Simulation summary

crystal	symmetry	system	theory	remark	result	experimental value
TaWMo2P4	Pmm2	+0.8% biaxial strain in the (001) plane	GGA-PBE	-	DOS near EF (about ±0.2 eV) 0.385 states/eV per atom; strain energy per atom 2.534 meV atom⁻¹; avg. in-plane stress (+ = tension) 3.465 GPa	-
YSc2Ga2N5	R3m	-	PET-OMat-S (machine-learned potential)	-	Voigt–Reuss–Hill shear modulus 62.09 GPa; E_VRH 167.2 GPa; elastic tensor component C11 337.6 GPa; elastic tensor component C12 129.3 GPa; elastic tensor component C13 83.04 GPa; elastic tensor component C33 363.9 GPa	-
HfSSe	P3m1	biaxially strained by +1.5% in the (0001) plane, cell otherwise fixed	HSE	-	calculated minimum vertical band gap 2.413 eV	-
GaAlN2	P3m1	-2% uniaxial strain along [1-100]	PET-MAD-S 1.6 (machine-learned potential)	-	strain energy per atom 4.444 meV atom⁻¹; applied uniaxial stress (σ > 0 for tension) -6.372 GPa	-
ZrHf2TiS8	C222	+3% [001] uniaxial strain	GGA-PBE	-	d_max from Hf to its first coordination shell 2.539 Å; mean transverse strain ε_trans -1.213 %	-
CsCl-type LiAg	Pm-3m	-	GGA-PBEsol	-	bulk modulus K 51 GPa	-
L12 PdCu3	Pm-3m	-	GGA-PBEsol	-	DOS near EF (about ±0.2 eV) 0.378 states/eV per atom	-
Li2HgI4	I-4	-	r²SCAN	doubtful	atomic volume 37.0 A^3/atom	-
Hg4S2SeTe	Pmmm	-	PET-OMAD-S (machine-learned potential)	-	enthalpy of formation -0.05 eV/atom	-
Ag2InSn	P-6m2	+1.5% [0001] uniaxial strain	GGA-PBE	-	DOS near EF (about ±0.2 eV) 0.397 states/eV per atom; strain energy per atom 1.087 meV atom⁻¹; applied uniaxial stress (σ > 0 for tension) 1.222 GPa	-
NaNiO2 (sodium nickelate)	Cmcm	magnetic moments reversed on every other (001) plane	DFT-LDA	-	largest on-site spin moment 0.675 μ_B	NaNiO2 (monoclinic Jahn-Teller distorted layered structure, C2/m): ordered moment 1 μB (powder, for Ni, neutron diffraction)
CoNi2Cu3	Cm	-	PET-OMat-S (machine-learned potential)	without LO-TO splitting	highest-frequency Γ mode without LO–TO splitting 267 cm⁻¹	-
BiFeO3	R3c	+0.5% biaxial strain in the (0001) plane	GGA-PBEsol	not the ground state	length of lattice vector a 5.487 Å; lattice parameter c 13.31 Å; density 8.980 g/cm^3; mean distance to the closest neighbouring atom 2.034 Å; d_min(Bi–first shell) 2.372 Å; d_max from Bi to its first coordination shell 2.439 Å	unstrained BiFeO3 (R3c): density 8.37 g/cm³; unstrained BiFeO3 (rhombohedrally distorted perovskite R3c): a = 5.58, c = 13.9 Å
1T-TaS2	P-3m1	-0.5% uniaxial strain along [1-100]	GGA-PBEsol	-	DOS near EF (about ±0.2 eV) 0.463 states/eV per atom; mean carrier speed at the Fermi energy 5.634 10⁵ m/s	-
SiGe	R-3m	-1.5% biaxial strain in the (11-20) plane, other dimensions held	GFN1-xTB (tight binding)	-	strain energy per atom 6.282 meV atom⁻¹; avg. in-plane stress (+ = tension) -2.988 GPa	-
PtNiCu	P3m1	-	vdW-DF2	-	atomic volume 14.3 A^3/atom	-
LiCuIn2Se4	I-4	biaxially strained by -3.6% in the (001) plane, cell otherwise fixed	GLLB-SC	-	calculated minimum vertical band gap 1.528 eV	unstrained LiCuIn2Se4 (alloy, I-42d): band gap 1.5 eV
MgMn2Se4	Fd-3m	without spin polarization	WC	doubtful	DOS near EF (about ±0.4 eV) 1.580 states/eV per atom	-
Sr2ZnBi2	Ibam	-	r²SCAN	-	length of lattice vector a 7.044 Å; b 13.85 Å; lattice parameter c 6.919 Å; density 6.480 g/cm^3; mean distance to the closest neighbouring atom 3.009 Å; d_min(Bi–first shell) 2.830 Å	-
RhAgCd2	Fm-3m	in the AuAgCd2 lattice	PET-OMat-S (machine-learned potential)	-	lowest optical phonon frequency at Γ (imaginary shown as negative) 64.94 cm⁻¹	-
InNiO3	P4mm	-	PET-OMat-S (machine-learned potential)	not the ground state; without LO-TO splitting	highest-frequency Γ mode without LO–TO splitting 672 cm⁻¹	-
CaF2	Fm-3m	-	GGA-PBE	-	enthalpy of formation -3.91 eV/atom	formation enthalpy -1225.2 kJ/mol, or -4.2328 eV/atom (298 K)
LiAsO3 (lithium metaarsenate)	R3m	-	PBE+D3(BJ)	without LO-TO splitting	highest-frequency Γ mode without LO–TO splitting 910 cm⁻¹	-
ZrSi4C5	P3m1	-	PET-OMat-S (machine-learned potential)	without LO-TO splitting	highest-frequency Γ mode without LO–TO splitting 868 cm⁻¹	-
Be2YN2Cl	P-6m2	+0.8% biaxial strain parallel to (0001)	GLLB-SC	-	electron band mass 1.18 m_0	-
MoReS2Se2	Pm	+2.4% biaxial strain in the (001) plane	PBE+D3(BJ)	-	DOS near EF (about ±0.4 eV) 0.225 states/eV per atom; strain energy per atom 14.29 meV atom⁻¹; avg. in-plane stress (+ = tension) 5.049 GPa	-
HfZrSiGe	Pmm2	-	PET-OMat-S (machine-learned potential)	-	enthalpy of formation -0.53 eV/atom	-
BaCoF4	Cmc21	-0.5% biaxial strain parallel to (001)	GGA-PBEsol	-	net magnetic moment μ 0.50 μB per atom	-
VTi2ZrN4	P2/m	+2% biaxial strain parallel to (010)	GGA-PBEsol	-	DOS near EF (about ±0.2 eV) 0.448 states/eV per atom; spin polarization ratio near the Fermi energy -0.82 %; largest on-site spin moment 0.834 μ_B; strain energy per atom 13.09 meV atom⁻¹; avg. in-plane stress (+ = tension) 10.71 GPa	-
TlIn2	P6/mmm	in the TlBi2 lattice	MACE-MPA-0 (machine-learned potential)	without LO-TO splitting	highest-frequency Γ mode without LO–TO splitting 68 cm⁻¹	-
ilmenite TiFeO3	-	+1.2% biaxial strain parallel to (0001)	MACE-MPA-0 (machine-learned potential)	-	strain energy per atom 2.870 meV atom⁻¹; avg. in-plane stress (+ = tension) 3.418 GPa	-
LuGe2	Cmmm	+1% biaxial strain parallel to (100)	SevenNet-l3i5 (machine-learned potential)	doubtful: it relaxed to a cell whose proportions differ from the given one's by over 8%	atomic volume 20.5 A^3/atom	-